schneiderhöhnite (Fe₄As₅O₁₃) | MACE-MPA-0 (machine-learned potential) (remark: not the ground state) | volume 14.9 Å³/atom; vs experiment: volume = 13.43 Å³/atom (diffraction)
Cs2GeCl5Br (I4mm), +3% uniaxial strain along [001] | HSE06 | volume 33.4 Å³/atom